Simulation summary

Na2NiO2 in Cmc21
functional: r²SCAN
unit-cell parameter a: 2.806 Å
lattice parameter b: 10.02 Å
lattice parameter c: 8.271 Å
observed: a = 2.82, b = 10.14, c = 8.28 Å (diffraction, on the paper's own axes)

TiV8Mo3 in P3m1, Pb substituting for Mo (next to 3 Mo, 1 Ti and 12 V), 1 in 9
functional: r²SCAN
unit-cell parameter a: 4.985 Å
lattice parameter c: 8.030 Å
average distance from the impurity site to the 16 nearest atoms: 2.974 Å
relative change in volume per atom: 1.049 %

YHBrI in No. 186, two-dimensional crystal, 2-layer stack
functional: r2SCAN+rVV10
remark: doubtful
electron affinity (EA): 2.55 eV

Sn₇Ge₂Si₇ in No. 3, neutral Sn_{Ge} defect, cell size N_atoms = 32
functional: rev-vdW-DF2
D(E) averaged from about 0.4 eV below to about 0.4 eV above EF: 0.063 states/eV per atom

MoTiHfSi₆ in No. 3, neutral Mo_{Hf} defect, cell size N_atoms = 36
functional: BEEF-vdW
D(E) averaged from about 0.4 eV below to about 0.4 eV above EF: 0.308 states/eV per atom

Li3UO4 in I4/mmm, (100) surface, 6.7 Å film
functional: r²SCAN
maximum atom-resolved spin moment: 1.339 μB

Cu₂Au₈Mn, (110) surface slab, thickness t ≈ 8 Å (ordered-cell indices)
functional: r²SCAN
work function φ: 4.82 eV

Sn₃InLa₃(1 0 0) in No. 12, 11.4 Å thick film
functional: r2SCAN+D3(BJ)
specific surface energy: 0.88 J m-2

AgTaO3 in P4/mbm
functional: HSE06
E_form: -2.12 eV/atom

Cu₃NiCo(11-20) in No. 160, 7.4 Å thick film
functional: SOGGA
magnetic moment: 0.39 μB per atom

Ba₂CN₂BrI in No. 1
functional: HSE06
directionally averaged hole effective mass (harmonic mean): 1.523 m_0

Y₂MgSe₃(0 0 1) in No. 139, 8.6 Å thick film
functional: HSE06
remark: doubtful: it includes the strain energy of another functional's geometry
specific surface energy: 0.84 J m-2